AgHg2AlSe4 in I-42m, No. 121 | DD-RSH-CAM with spin-orbit coupling | calculated band gap 1.22 eV
GeAsTe2 in P4/mmm | r2SCAN+rVV10 | shear modulus 26 GPa | Young's modulus 69 GPa
ZnMnTe2 in R3m, No. 160, neutral missing tellurium atom (v(Te)) | r2SCAN+rVV10 | change of the net moment by a vacancy 0.00 μB
GaSn2Sb in I-42d, No. 122, (001) surface | r2SCAN+rVV10 | surface energy 0.69 J/m²
diplatinum silicide in I4/mmm, No. 139, (213) surface | r2SCAN+rVV10 | work function 5.22 eV [measured: Pt2Si (I4/mmm): work function 5.17 eV (photoemission in ultrahigh vacuum)]
BaAuAl2Ge in I4mm | r2SCAN | formation energy -0.61 eV per atom
HgZnSeS in R3m, No. 160 | r2SCAN+rVV10 | density 6.55 g/cm³ | energy above competing phases 84 meV/atom | cohesive energy 2.58 eV/atom
Rb2AuSb in Cmcm, No. 63 | r2SCAN+rVV10 | volume 36.5 Å³ per atom
BaAl11 in I41/amd, No. 141, (310) surface | r2SCAN | surface energy 0.84 J/m²
NdZnAsO in P4/nmm | r2SCAN | formation energy -2.01 eV per atom
RbGdHgSe3 in Cmcm | r2SCAN | formation energy -1.42 eV per atom
Ti3Fe2Be in P4/mmm | r2SCAN (remark: 55% if the elements aren't told apart) | share of the equilibrium shape on its main form of face 34 %
MgZnTe2 in P-4m2 | r2SCAN | net magnetic moment 0.00 μB per atom
NbSe2Cl2 in P-1, No. 2, (001) surface | r2SCAN+rVV10 | surface energy 0.13 J/m²
PdHg8As15 in P1, No. 1 | r2SCAN+rVV10 | formation energy 0.05 eV per atom
ZrGe16Si15S48 in P1 | r2SCAN+rVV10 | density 2.84 g/cm³ | energy above competing phases 45 meV/atom | cohesive energy 4.20 eV/atom
Hf5CrSb2 in I4/mcm, No. 140 | r2SCAN | bulk modulus 120 GPa
CuPt-ordered InGaP2, (11-20) surface | r2SCAN+rVV10 | surface energy 0.85 J/m²
Ag2BeSiTe4 in I-42m, No. 121 | r2SCAN+rVV10 | volume 27.8 Å³ per atom
Rb2IrF6 in P-3m1, No. 164 | r2SCAN | formation energy -2.44 eV per atom
potassium bisulfide in P21/m, No. 11 | r2SCAN+rVV10 | static permittivity behind the polarons 5.5 | mean energy of the longitudinal polar phonons 25 meV
nickel sulphate in Cmcm, No. 63, ion: Li, by: interstitial, directions: 1 | r2SCAN+U (on a learned potential's structures, which DFT didn't relax again where its forces were small, with any size correction from that potential's own relaxations) | migration barrier for interstitial Li along the easiest path 1.769 eV
germanium ditelluride in I4/mcm, No. 140 | r2SCAN+rVV10 | formation energy 0.15 eV per atom
Ca2Ag7 in Cmcm, (110) surface | RPBE (remark: on (110), next to Ag and Ca) | barrier to splitting adsorbed N2 in RPBE 4.18 eV | barrier to splitting gaseous N2 in RPBE 4.05 eV | energy of N2's fragments side by side in RPBE 3.12 eV | transition-state energy for splitting N2 in RPBE 4.047 eV